crystal	space group	system	theory	remark	result	lab value
Ta3Ag2	Fmmm	-	r²SCAN	-	density of states within about 0.4 eV of the Fermi energy 0.566 states/eV per atom; ω_max(Γ) of the simulation cell 185.4 cm⁻¹	-
LaNi2Si2	I4/mmm	-	PBEsol	-	volumetric mass density 6.538 g cm⁻³; avg. NN distance r_NN 2.486 Å; unit-cell edge length a 4.066 Å; lattice constant c 9.601 Å; mean La-site bond distance (CN = 16) 3.146 Å	a = 4.111, c = 9.69 Å (BaAl4 type)
D022 VPt3	-	(100) in-plane biaxial strain of +3%	LDA	-	density of states within about 0.2 eV of the Fermi energy 0.995 states/eV per atom; mean Fermi velocity ⟨v_F⟩ 3.030 10⁵ m/s; spin polarisation of the electronic states near the Fermi level 18.32 %; maximum atom-resolved spin moment 0.426 μB	unstrained VPt3 (phase not stated): ordered moment = 1 μB (for V, 1.7 K, atomically ordered)
Pb2Sn2SeTe3	R3m	+1% biaxial strain in the (0001) plane, other dimensions held	PBEsol	-	minimum optical phonon frequency ω_min at the Γ point (imaginary modes negative) 16.99 cm⁻¹	-
tungstenite (tungsten disulphide)	No. 194	+3% uniaxial deformation along [11-20]	r2SCAN+D3(BJ)	-	average volume per atom 18.3 Å³/atom	unstrained WS2 (P63/mmc): volume = 17.68 Å³/atom (diffraction)
In3GaN2SbP	Cm	-	HSE06	-	density of states within about 0.2 eV of the Fermi energy 0.058 states/eV per atom	-
AuScTe2	I-42d	-	r²SCAN	-	enthalpy of formation -0.71 eV/atom	-
Mg3Hf5ZrN3	Cm	-	r²SCAN	-	enthalpy of formation -0.94 eV/atom	-
A15 Nb3Au	-	(110) in-plane biaxial strain of +0.5%	r²SCAN	without LO-TO splitting	ω_max(Γ) 213 cm⁻¹	-
Zn5S2SeTe2	No. 8	(001) in-plane biaxial strain of -2%	HSE06	-	maximum distance from Zn to its first-shell neighbors 2.636 Å; lattice strain Δd/d_0 of the (001) planes 1.895 %	-
gallium tantalate (GaTaO4)	No. 65	-	WC	-	calculated VBM–CBM gap 1.84 eV	GaTaO4 (P2/c): band gap = 4.61 eV (powder, diffuse reflectance)
ZnGeO3	Amm2	-	WC	-	calculated E_g^dir 1.503 eV	-